Simulation summary

Q: What does PBEsol give for K4IBrCl2F4 (#38)?
A: The mean high-frequency relative permittivity is 2.732 and the direction-averaged n(0) is 1.653.

Task: estimate the PBEsol0 result for AgCu3Cs4Po4 (#121).
Answer: theoretical band gap 1.51 eV

Task: estimate the GFN1-xTB (tight binding) result for ordered Ge0.4Sn0.6 (#160) (remark: without LO-TO splitting).
Answer: highest Γ-point phonon frequency 238 cm⁻¹

Task: estimate the LDA result for VCo3S4 (P-43m).
Answer: theoretical band gap 0.00 eV

Task: estimate the LAK result for AlAgSeTe (#9).
Answer: formation energy per atom -0.58 eV atom⁻¹

Task: estimate the SCAN+rVV10 result for SbAsP2 (#8).
Answer: theoretical band gap 0.00 eV

Task: estimate the PBEsol+D3(BJ) result for Ba3W2O9 (R-3m).
Answer: mean atomic volume 13.5 Å^3/atom
When Ba3W2O9 (R-3c) is measured, the volume is 14.80 Å³/atom (diffraction).

Q: What does HSEsol give for ordered Zr0.25Hf0.75N (#139) (keeping the ZrTi3N4 lattice)?
A: The theoretical band gap is 0.00 eV.

Task: estimate the LDA result for AuGeTe4 (C2/m) (remark: doubtful: it includes the strain energy of another functional's geometry).
Answer: formation energy per atom -0.05 eV atom⁻¹

Task: estimate the r2SCAN result for GaSn3C3N (Pm).
Answer: ⟨d⟩ from the Sn site to its 4 NNs 2.153 Å

Task: estimate the PET-MAD-S 1.6 (machine-learned potential) result for CoNi3Nb2 (#166) (at 7.5 GPa).
Answer: lowest zone-center optical phonon frequency (negative if imaginary) 35.23 cm⁻¹

Q: What does HISS give for ordered Cs0.5K0.5InO (#8)?
A: The theoretical Eg^dir is 2.097 eV.

Task: estimate the SG4 result for NiAlGe (P4/nmm).
Answer: lowest zone-center optical phonon frequency (negative if imaginary) 124.0 cm⁻¹

Task: estimate the OFR2 result for ordered Si1.5Ge0.5C3 (#8).
Answer: theoretical Eg^dir 1.093 eV

Task: estimate the HSE06 result for Ca2BaBr6 (#162) (+2.4% [0001] uniaxial strain) (remark: without LO-TO splitting).
Answer: highest Γ-point phonon frequency 207 cm⁻¹

Q: What does r2SCAN+D3(BJ) give for ordered HgBr1.25Cl0.25I0.5 (#42) (remark: doubtful)?
A: The hole effective mass (harmonic mean over directions) is 0.785 m₀.

Q: What does HSE06 give for Al4Ga2P3Sb3 (#156)?
A: The theoretical band gap is 0.29 eV.

Q: What does MS2 give for Ni2ScCaAs2 (#164)?
A: The DOS within ~0.2 eV of EF is 0.613 states/eV per atom.

Q: What does PBEsol give for GaAlCdSe2Te2 (#5)?
A: The vt (polycrystal) is 1.886 km s⁻¹ and the elastic Debye temperature θD is 204.6 K.

Task: estimate the MS0 result for RuW2Ta (#12).
Answer: DOS within ~0.2 eV of EF 0.699 states/eV per atom and mean Fermi speed 5.114 10⁵ m/s

Task: estimate the HSE06 result for wurtzite CdTe (+0.5% [0001] uniaxial strain).
Answer: theoretical Eg^dir 1.519 eV, energy difference ΔE with respect to the unstrained lattice 0.151 meV/atom and uniaxial stress σ (positive in tension) 0.271 GPa
In the lab, CdTe (wurtzite, P63mc) shows a band gap of 1.53 eV (nanostructure, micro-photoluminescence).

Task: estimate the PET-MAD-S 1.6+D3(BJ) (machine-learned potential) result for Ag2RbFrTeSe (#12).
Answer: vt (polycrystal) 1.522 km s⁻¹ and elastic Debye temperature θD 156.8 K

Q: What does r2SCAN give for TaSe2F (#74)?
A: The DOS within ~0.2 eV of EF is 0.187 states/eV per atom.

Task: estimate the r2SCAN result for 2H-CuScO2 (-2% [1-100] uniaxial strain).
Answer: lowest zone-center optical phonon frequency (negative if imaginary) 52.45 cm⁻¹, mean high-frequency relative permittivity 5.533 and direction-averaged n(0) 2.352